DFT results

At the r²SCAN level, HgSbS2 (R-3m) (remark: doubtful: it includes the strain energy of another functional's geometry) shows a ΔEf of -0.1 eV atom⁻¹.
At the PBEsol level, YSc2Al3N6 (C2/m) (+1% biaxial strain in the (001) plane) shows a harmonic mean of the directional hole effective masses of 0.465 m₀, a strain energy Es of 2.936 meV/atom and an average of the two in-plane principal stresses (tension taken as positive) of 4.596 GPa.
When SrHfO3 (Pnma) is measured, the band gap is 6.1 eV (film, spectroscopic ellipsometry). According to HSE06@PBE, orthorhombic strontium hafnate (Pnma, #62) has a calculated energy band gap of 6.0 eV.
When unstrained LiI (Fm-3m) is measured, the band gap is 6.4 eV. According to PBE, LiI (Fm-3m) (-2% biaxial strain in the (001) plane) has a calculated energy band gap of 4.3 eV.
Experiment gives SrTiO3 (Pm-3m) an electron mass of 1.5 mₑ (a cyclotron mass, at a low temperature, by quantum oscillations, on electron-doped single crystals). According to PBEsol, cubic strontium titanate (Pm-3m, #221) (-1% uniaxial strain parallel to [110]) has an electron effective mass m* of 0.53 m₀.
According to PBEsol, rhombohedral Cd2Mg2TeSe3 (R3m, #160) has an incompressibility of 46 GPa.
According to PBEsol, BaSrRu2O6 (Imm2) has a V/N of 12 Å³ per atom.
According to r2SCAN+D3(BJ), trigonal tellurium (P3221, #154) ((0001)-plane biaxial strain: +0.8%) has a lowest zone-center optical phonon frequency (negative if imaginary) of 87.47 1/cm.
At the PBEsol level, monoclinic Zn2SiGeP4 (Pc, #7) ((010) biaxial strain, ε∥ = +3.6%, ε⊥ = 0) shows a strain energy Es of 30.38 meV/atom and an average of the two in-plane principal stresses (tension taken as positive) of 6.544 GPa.
At the PET-OMat-S (machine-learned potential) level, rhombohedral GaCrO3 (R32, #155) ((0001) biaxial strain, ε∥ = +2.25%, ε⊥ = 0) shows a strain energy Es of 14.60 meV/atom and an average of the two in-plane principal stresses (tension taken as positive) of 9.749 GPa.
According to PBEsol+D3, monoclinic In4P3As (Cm, #8) (remark: doubtful: it includes the strain energy of another functional's geometry) has a ΔEf of -0.2 eV atom⁻¹.
According to LDA, Ru2AsSi (Fm-3m) has a ΔEf of -0.3 eV atom⁻¹.
At the WC level, tetragonal SnNbC2 (P-4m2, #115) shows a calculated energy band gap of 0.0 eV.
According to PBE, Hf2ZrTiS8 (P-42m) (remark: doubtful) has an electron effective mass m* of 0.58 m₀.
At the LDA level, monoclinic Pd3Pt4CoSi8 (Pm, #6) shows an electronic density of states near the Fermi level (within about 0.4 eV) of 0.259 states/eV per atom.
According to PBEsol, orthorhombic PbSi3C3Sn (Pmm2, #25) has an electronic density of states near the Fermi level (within about 0.2 eV) of 0.164 states/eV per atom.